Simulation summary

According to r²SCAN, La2ThPO4 (P2/m) has a volume of 18 Å³/atom. At the r²SCAN+rVV10 level, Ba2Se2S (No. 109) shows a volume of 30 Å³/atom. According to r²SCAN, Li2PdH6 (No. 225) has a volume of 8 Å³/atom. At the r²SCAN level, T-YTaO4 (I41/a) shows a volume of 12 Å³/atom. Experiment gives YTaO4 (P2/c) a volume of 12.21 Å³/atom (diffraction). At the r²SCAN+rVV10 level, LaBiGeO6 (No. 149) shows a volume of 14 Å³/atom. At the PBEsol level, PrNiAs2 (No. 131) shows a volume of 19 Å³/atom. At the r²SCAN level, MoSi2 (No. 70) shows a volume of 13 Å³/atom. Measurements on MoSi2 (I4/mmm) find a volume of 13.42 Å³/atom (diffraction). At the r²SCAN level, AcCuSe2 (Pnma) shows a volume of 25 Å³/atom.